CoV3P4 (Pm, #6); DFT (PBEsol); volume per atom 12.5 Å^3/atom
C18H10Cl2O2S2 (P-1, #2); r²SCAN+D3(BJ); unit cell dimension a 3.826 Å; lattice constant b 8.759 Å; length of lattice vector c 11.20 Å; density 1.750 g/cc; mean nearest-neighbor separation 1.266 Å; vs lab value: a = 3.861, b = 8.825, c = 11.232 Å (single crystal, 130 K, single-crystal X-ray diffraction, on the paper's own axes)
HfPd7 (Fm-3m, #225), at 3 GPa; r2SCAN meta-GGA; density of states within about 0.2 eV of the Fermi energy 0.795 states/eV per atom
LuAuPd4 (F-43m, #216); HSE06 hybrid DFT; density of states within about 0.2 eV of the Fermi energy 0.442 states/eV per atom
Rb2SnPbAsBi (P3m1, #156), P3m1 order with 0% unlike pairs; HSE06 hybrid DFT; unit cell dimension a 4.453 Å; length of lattice vector c 13.45 Å; density 5.613 g/cc; mean nearest-neighbor separation 3.137 Å
Ca2Ni3 (P-3m1, #164); r2SCAN meta-GGA; elastic constant C33 55.07 GPa; elastic constant C44 8.51 GPa; Poisson's ratio (Hill) 0.284
MnFe2Si (P4/mmm, #123); DFT (PBEsol); density of states within about 0.4 eV of the Fermi energy 0.975 states/eV per atom; spin polarization around the Fermi energy 74.79 %; maximum site-projected spin moment 2.343 μB; total-energy difference E − E(ordered Fm-3m) 119.7 meV/atom
bismuth disulfide (C2/m, #12), -0.8% uniaxial strain along [001]; DFT-LDA; calculated band gap E_g 0.88 eV; vs lab value: BiS2 (monoclinic high-pressure phase, C2/m): band gap 1.1 eV (powder, UV-Vis-NIR spectroscopy)
ordered Mg0.5Hg0.5S (Pmc21, #26); r2SCAN meta-GGA; formation energy from the elements -0.92 eV/atom
TaNi6Ga (P4/mmm, #123); LAK; density of states within about 0.2 eV of the Fermi energy 0.272 states/eV per atom
LaInHgTe3 (Cmcm, #63); HSE06 hybrid DFT; formation energy from the elements -0.89 eV/atom
tellurium (P3121, #152); MS-B86bl; volume per atom 33.8 Å^3/atom; vs lab value: volume 33.99 Å³/atom (diffraction)
HfZrCo2Pd2Zn2 (P-4m2); HSE06 hybrid DFT; calculated band gap E_g 0.00 eV
Fe10CoPd (C2/m, #12), -2% uniaxial strain along [010]; r2SCAN meta-GGA; calculated band gap E_g 0.00 eV
TiNb11 (Cmmm), -1% uniaxial strain along [100]; r²SCAN+SOC; density of states within about 0.4 eV of the Fermi energy 1.411 states/eV per atom
wurtzite-derived β-copper gallium oxide, -2.4% uniaxial strain along [001], other dimensions held; DFT (PBEsol); strain-induced change in total energy 4.867 meV/atom; uniaxial stress σ (positive in tension) -5.157 GPa
HfVMo2N4 (P3m1), +1% biaxial strain in the (0001) plane, other dimensions held; r2SCAN meta-GGA; mean nearest-neighbor separation 2.165 Å; shortest N–neighbor distance in the first coordination shell 2.092 Å; maximum first-shell bond length around nitrogen 2.261 Å
PtLi7 (Fm-3m); MS-B86bl; volume per atom 15.7 Å^3/atom
Au2CuPbSe4 (I-42m, #121); DFT (PBEsol); softest optical mode frequency at q = 0 (negative if unstable) 31.92 cm^-1
Cd2GeS4 (I-42m, #121); vdW-DF-cx; calculated band gap E_g 1.88 eV
TiTa2S2Se4 (P3m1, #156); MS2; density of states within about 0.2 eV of the Fermi energy 0.699 states/eV per atom
TiAgPtAl (I-4m2); r2SCAN meta-GGA; density of states within about 0.2 eV of the Fermi energy 0.391 states/eV per atom; ⟨v_F⟩ 2.901 10⁵ m/s
Hf2GaN (R3m, #160); HSE06 hybrid DFT; calculated band gap E_g 0.00 eV
Y4Rh3Pt (P4/mmm, #123), +2% biaxial strain in the (110) plane; r2SCAN meta-GGA; volume per atom 20.7 Å^3/atom
ZrS2 (Pca21); DFT-LDA; volume per atom 19.0 Å^3/atom
In3Ga3P5As (P3m1, #156), -1% uniaxial strain along [1-100]; DFT (PBEsol); calculated E_g^dir 0.549 eV
WRu2Ga (P4/mmm, #123); r2SCAN meta-GGA; unit cell dimension a 2.988 Å; length of lattice vector c 6.322 Å; density 13.41 g/cc; mean nearest-neighbor separation 2.618 Å
IrRhNiAg (Cmm2, #35); HSE12s; calculated band gap E_g 0.00 eV
BaRhBiO6 (P312, #149); BEEF-vdW; maximum site-projected spin moment 1.001 μB
Sn2TiS3Te3 (P3m1, #156), on the lattice of Sn2ZrS3Te3; rev-vdW-DF2 (remark: doubtful); density of states within about 0.2 eV of the Fermi energy 0.413 states/eV per atom
La3Cu2O7 (I4/mmm, #139), on the lattice of La3Pd2O7; r2SCAN meta-GGA; mean nearest-neighbor separation 2.170 Å; average nearest-neighbor distance at the 6-coordinate Cu site 2.046 Å
Sr3PbSn2O9 (P-3m1, #164), at 8 GPa; HSE06 hybrid DFT; calculated band gap E_g 2.59 eV